Simulation summary

1. MgNiTh2N4 (Pmm2), +3% shear strain between [001] and [100]: PET-MAD-S 1.6 (machine-learned potential) energy relative to the unstrained structure 1.561 meV per atom, stress in shear 1.073 GPa
2. BaPtIrGe2 (I-4m2): DFT-PBEsol ΔH_f -0.66 eV/atom
3. RhNi2Ag3 (P4/mmm): MACE-MPA-0 (machine-learned potential) single-crystal elastic constant C44 74.39 GPa, VRH Poisson's ratio 0.325, isotropic aggregate V_P 4.268 km s⁻¹, transverse wave speed c_T in a polycrystalline solid 2.175 km s⁻¹, Debye characteristic temperature from elastic data 294.7 K
4. α-selenium dioxide, [110], [001] shear strain component = +2.25%: rVV10 calculated smallest direct gap 3.447 eV
5. α-Si3N4 (P31c), +4.5% biaxial strain in the (11-20) plane, other dimensions held: DFT-PBEsol (remark: doubtful: the cell isn't fully relaxed) calculated bandgap 3.99 eV [experiment: unstrained Si3N4 (P31c): optical gap 5.6 eV (powder, diffuse reflectance edge)]
6. Ca2AuAs (Fm-3m): DFT-PBEsol calculated bandgap 0.16 eV
7. perovskite lanthanum lutetium oxide, biaxially strained by +1% in the (001) plane: DFT-PBEsol calculated smallest direct gap 4.151 eV [experiment: LaLuO3 (Pnma): optical gap 5.6 eV (at an unstated temperature, on a single crystal)]
8. TiRuAl2 (F-43m): DFT (LDA) volume per atom 13.8 Å^3/atom